Simulation summary

zinc-blende CdS (F-43m), -0.5% biaxial strain in the (001) plane by PET-OMat-S (machine-learned potential) -> volume 26.1 Å³/atom; vs measured: unstrained CdS (F-43m): volume 24.81 Å³/atom (diffraction)
YSc2AlN4 (P4mm) by DFT-PBEsol -> theoretical bandgap 0.36 eV
NaBi (P4/mmm) by optB88-vdW -> volume 29.1 Å³/atom
Ge<sub>2</sub>Ga<sub>2</sub>Te<sub>5</sub> (P-3m1), (0001) biaxial strain, ε = -2.4% by BLYP (remark: doubtful: the k-mesh, or the interpolation on it, may be too coarse) -> DOS within ~0.2 eV of E<sub>F</sub> 0.427 states/eV per atom